Calculated properties

MACE-MPA-0+D3(BJ) (machine-learned potential) predicts that triclinic AlIn5WO12 [P1, no. 1] has a B0 of 165 GPa. PBE predicts that cubic In3GaN4 [P-43m, no. 215] has an atomic volume of 15 Å³/atom. PBE predicts that the (110) surface of RuZnB4 [Pmm2] (7.3 Å film) has a nearest-neighbor distance averaged over all atoms of 1.832 Å, a vertical distance between the film's topmost and bottommost nuclei of 5.566 Å and a minimum distance between any two atoms of 1.618 Å. r2SCAN gives the point defect V_Ta^0 in a sheet of TaMoS4 (36-atom host supercell) a separation of the outermost nuclei along the surface normal of 3.110 Å, an average outward displacement of the defect's nearest neighbors of 0.042 Å and a displacement d_max of the most displaced host atom of 0.092 Å. PET-OMat-S+D3(BJ) (machine-learned potential) gives the point defect V_P^0 in cubic aluminum phosphide (AlP) [Pa-3, no. 205] (32-site supercell, μ_Al at the Al-rich limit) a ΔEf of 2.3 eV. HSE06@PBE predicts that a (010) film of GaAl2P3 (about 12 Å thick ({110} on the underlying cubic axes), with N for the outermost P) has a calculated lowest direct band-gap energy E_dir of 1.498 eV. PBE gives trigonal SiGe [P-3m1, no. 164] a lattice constant a of 3.953 Å and a c-axis lattice parameter of 19.57 Å. r2SCAN+D3(BJ) gives a neutral Zn interstitial in Zn2SSe [P3m1] (36-atom cell, from the pure elements) a ΔEf of 3.1 eV. PBEsol gives the point defect Cl_O in tetragonal scheelite bismuth vanadate (doped with 12.5% chlorine) (remark: doubtful: differences from other cells or methods may come from unequal k-meshes, smearings or other settings) a largest local magnetic moment (spin contribution) of 0.619 Bohr magnetons. HSE06@PBE predicts that a sheet of WMoS2Se2 [Pm] (2 layers) has a calculated lowest direct band-gap energy E_dir of 1.915 eV. In the lab, WMoS2Se2 (alloy, P63/mmc) shows an optical gap of 1.74 eV (nanostructure, UV-Vis absorbance). PBE+D3(BJ) gives the (10-10) surface of wurtzite AlN [P63mc] (5.4 Å film) an electron affinity (EA) of 3.0 eV. When AlN (P63mc) is measured, the electron affinity is 1.9 eV. WC gives bcc molybdenum(001) (thickness t = 11.0 Å) a workfunction of 4.0 eV. In experiments on the (001) surface of Mo (Im-3m), the work function is 4.53 eV (bcc, single crystal, (001) face).